Calculated properties

r2SCAN gives MoN2Ti (Pmmn, No. 59) (remark: 65% if the elements aren't told apart) a largest {hkl} Wulff area fraction of 53 %.

r2SCAN gives Sc3OsC4 (Immm) an E_f of -0.55 eV per atom.

r2SCAN+rVV10 predicts that ReO2F3 (Cmce) has a net spin moment of 0.00 μ_B/atom.

r2SCAN gives ordered LiTa0.75Nb0.25O3 (R3, No. 146) a compression modulus of 129 GPa.

r2SCAN gives NdPt3B (P4mm) (remark: 4f moments left out) a net spin moment of 0.00 μ_B/atom.

HSE06+D3 gives pyrite-type ruthenium disulphide (anion: S) a reaction energy for hydrolysis to H2S of 1.52 eV per H₂O.

r2SCAN predicts that the RhTi5(001) surface (P4/mmm, No. 123) has an adsorption energy of the undissociated CH4 molecule with the r²SCAN meta-GGA of -0.12 eV.

r2SCAN gives a (011)-oriented surface of MgSnO3 (magnesium metastannate) (Cmcm, No. 63) a surface formation energy of 1.08 J/m².

r2SCAN+D4 gives the AgBr3Hg(010) surface (Cmc21, No. 36) a surface formation energy of 0.08 J/m².

r2SCAN gives Hf2RhTa2 (I4/mmm, No. 139) (face: (1 1 0)) a surface energy of the most stable (110) termination of 2.14 J/m² and a work function of the most stable (110) termination of 4.18 eV.

HSE06 gives wurtzite GaAs (P63mc) a theoretical band-gap energy of 1.43 eV. In the lab, GaAs (zincblende, F-43m) shows a band gap of 1.42 eV (298 K).

r2SCAN predicts that CuEr2Ni (Amm2, No. 38) has an elastic shear modulus of 28 GPa and an E-modulus of 75 GPa.

r2SCAN+rVV10 predicts that AgIn2AlSb2Te2 (P-4m2) has an elastic shear modulus of 19 GPa and an E-modulus of 50 GPa.

HSE06 gives melilite-type MnO7Si2Sr2 a cell volume per atom of 14.3 Å3/atom. When MnO7Si2Sr2 (P-421m) is measured, the volume is 14.21 Å³/atom (293 K, diffraction).

r2SCAN predicts that η-Fe3NNb3 has a calculated density of 8.16 g cm⁻³, an E_hull (compound itself excluded from the hull) of -16 meV per atom, a cohesive energy of the solid of 5.92 eV per atom and a total density of states (TDOS) at EF of 0.43 per eV per atom.

r2SCAN gives Pt8Sb (I4/mmm, No. 139) an E_f of -0.09 eV per atom.

GW (G0W0@r2SCAN) gives low quartz (silicon dioxide) (start: r²SCAN) a theoretical band-gap energy of 9.75 eV. In experiments on it, the band gap is 9.0 eV (quartz, approximate).

r2SCAN predicts that TmIrO4 (P2/c) (remark: 4f moments left out) has a maximum local magnetic moment of 0.72 μB, a saturation magnetization of 0.00 T, a magnitude of the spin polarisation P at the Fermi energy of 0.00 % and a ferromagnetic stabilization energy relative to the lowest competing magnetic order of -28 meV per magnetic atom.

r2SCAN predicts that Ti2BeSi2 (C2/m) has a net spin moment of 0.00 μ_B/atom.

r2SCAN predicts that a dilute Si impurity in TaN (tantalum mononitride) (P-62m, No. 189) has a heat of solution of silicon on the nitrogen sublattice of 4.28 eV, an enthalpy of solution of Si substituting for N at the solubility limit of 5.14 eV and a Si_N defect relaxation volume ΔV_rel of 13.0 Å3.

r2SCAN+rVV10 predicts that RuTe2Th3 (C2/m, No. 12) has an E_f of -1.09 eV per atom.

r2SCAN predicts that the CoHf2V3(11-20) surface (R-3m, No. 166) (NSP calculation) has a surface formation energy of 2.65 J/m².

r2SCAN predicts that the (331) surface of WMo (Fd-3m) has a surface formation energy of 3.47 J/m².

r2SCAN gives the Ge2IrNi(011) surface (Pmn21, No. 31) (NSP calculation) a surface formation energy of 1.72 J/m².

r2SCAN gives the AsCuSe(100) surface (Pnma, No. 62) a surface formation energy of 0.38 J/m².

r2SCAN predicts that B4Ti3Zn (P-6m2, No. 187) has a calculated density of 4.91 g cm⁻³, an E_hull (compound itself excluded from the hull) of 66 meV per atom, a cohesive energy of the solid of 5.86 eV per atom and a total density of states (TDOS) at EF of 0.29 per eV per atom.

r2SCAN gives Mg7O2Sn3 (Cmmm, No. 65) a calculated density of 4.34 g cm⁻³, an E_hull (compound itself excluded from the hull) of 242 meV per atom, a cohesive energy of the solid of 3.20 eV per atom and a total density of states (TDOS) at EF of 0.22 per eV per atom.

r2SCAN gives the (151) surface of Mg2Rh3Sn (Cmmm) a surface formation energy of 1.84 J/m².

r2SCAN predicts that Gd2PdAl3 (P21/m) (remark: the magnetic order is undecided) has a maximum local magnetic moment of 7.28 μB, a saturation magnetization of 0.00 T, a magnitude of the spin polarisation P at the Fermi energy of 0.00 % and a ferromagnetic stabilization energy relative to the lowest competing magnetic order of -2 meV per magnetic atom.

r2SCAN+rVV10 predicts that AgCuGa2O4 (P-6m2) has a cell volume per atom of 11.3 Å3/atom.

r2SCAN gives AgHf7O16 (P1) an E_f of -3.24 eV per atom.

r2SCAN predicts that Al2SiTe (I-42d, No. 122) has a high-frequency dielectric constant ε∞ (r2SCAN) of 9.70.